First-principles data

| formula | symmetry | system | theory | theoretical lowest direct bandgap [eV] | measured |
|---|---|---|---|---|---|
| K2PtF6 | P-3m1 | (10-10) surface, 5.1 Å film | HSE06@PBE | 4.568 | - |
| tetragonal Bi$_2$O$_2$Se | I4/mmm | (100) surface, 7.7 Å film | PW91 | 1.620 | - |
| zinc-blende AlP | F$\bar{4}$3m | - | HSE06@PBE | 3.953 | smallest direct gap = 3.63 eV (zincblende, at zone centre, extrapolated to 0 K) |
| BaZnAsF | P4/nmm | (100) surface, 8.4 Å film | HSE06 | 1.781 | - |
| rhombohedral indium aluminum antimonide InAlSb$_2$ | R3m | (11$\bar{2}$0) surface, 9.0 Å film | HSE06@PBE | 1.561 | - |
| orthorhombic AlB$_2$N$_3$ | Imm2 | (100) surface, 6.8 Å film | LDA | 2.363 | - |
| InGaAlAs3 | P3m1 | (11-20) surface, 4.2 Å film | HSE06 | 2.510 | - |
| monoclinic Ir$_2$SbAsS$_2$ | P2$_1$ | (001) surface, 17.7 Å film | HSE06@PBE | 1.129 | - |
| cubic BaF$_2$ | - | (111) surface, 14.5 Å film | PBE | 6.125 | bulk BaF2 (fluorite, Fm-3m): smallest direct gap = 11.0 eV (single crystal, Γ15-Γ1 interband transition, above exciton peak, reflection spectra) |
| BaTeS2 | P-421m | (100) surface, 14.4 Å film | HSE06@PBE | 2.039 | - |
| hexagonal H$_2$CdO$_2$ | - | isolated sheet, 3 layers | HSE06@PBE | 3.508 | - |
| SnO | Pmn21 | sheet, 2 layers | rVV10 | 2.468 | bulk SnO (P4/nmm): smallest direct gap = 2.27 eV |
| hexagonal BiTeCl | P6$_3$mc | - | HSE06@PBE | 1.771 | band gap = 0.7 eV (polar hexagonal layered, optical spectroscopy) |
| BN | Fmm2 | sheet, 2 layers | rev-vdW-DF2 | 4.348 | BN (hexagonal (layered), P63/mmc): smallest direct gap = 6.42 eV (film, 300 K, photocurrent excitation spectroscopy) |
| aluminum antimonide AlSb | - | (110)-oriented film, about 13 Å thick, with P for the outermost Sb | PBEsol | 0.519 | - |
| rutile SnO$_2$ | P4$_2$/mnm | (100) surface, 11.9 Å film | rSCAN | 1.978 | SnO2 (P42/mnm): band gap = 3.5 eV (n-type electrode) |
| In3Ga2As5 | I-4m2 | - | LAK | 0.450 | - |
| SnSiO4 | Cmmm | (010) surface, 15.9 Å film | PBE0@PBE | 4.353 | - |
| trigonal BiTeI | P3m1 | isolated sheet, 3 layers | PBE+D3(BJ) | 0.967 | bulk BiTeI (P-3m1): band gap = 0.38 eV |
| zinc-blende SnGe | - | (110) surface, 8.6 Å film, hydrogen-capped | PBEsol | 0.795 | - |
| rhombohedral indium aluminum sulfide InAlS$_3$ | R3c | - | PBE0@PBE | 3.461 | - |
| BaCdPF | P4/nmm | (100) surface, 6.4 Å film | PBEsol | 0.875 | - |
| wurtzite InN | - | (10$\bar{1}$0) surface, 9.1 Å film | LDA | 0.337 | bulk InN (P63mc): band gap = 0.7 eV (photoluminescence) |
| WZ AlAs | - | (11$\bar{2}$0) surface, 8.1 Å film | PBEsol | 1.683 | bulk AlAs (zincblende, F-43m): smallest direct gap = 3.03 eV (300 K, excitonic gap, photoluminescence) |
| MgCdTe2 | P3m1 | - | PBE0@PBE | 2.798 | - |
| chalcopyrite ZnSnP2 | I-42d | (110) surface, 3.9 Å film | PBE | 1.504 | ZnSnP2 (chalcopyrite, I-42d): band gap = 1.45 eV (300 K, direct, undoped) |
| trigonal magnesium cadmium zinc oxide Mg$_2$CdZn$_3$O$_6$ | P31m | - | LDA | 1.353 | - |
| monoclinic magnesium zinc oxide MgZnO$_2$ | C2/m | - | HSE06 | 4.304 | MgZnO2 (alloy, P63mc): band gap = 4.5 eV (film) |
| cubic potassium telluride K$_2$Te | Fm$\bar{3}$m | (111) surface, 9.5 Å film | rSCAN | 2.493 | - |
| akimotoite (MgSiO3) | R-3 | (0001) surface, 13.7 Å film | HSE06@PBE | 5.714 | bulk MgSiO3 (enstatite, Pbca): band gap = 8.8 eV (300 K, normal-incidence specular reflectance) |
| 1T-HfSe$_2$ | - | isolated sheet, 3 layers | GLLB-SC | 2.114 | bulk HfSe2 (1T, P-3m1): smallest direct gap = 2.02 eV (reflectivity) |
| rhombohedral zinc tin sulfide ZnSnS$_2$ | R3m | - | PBE0@PBE | 2.314 | - |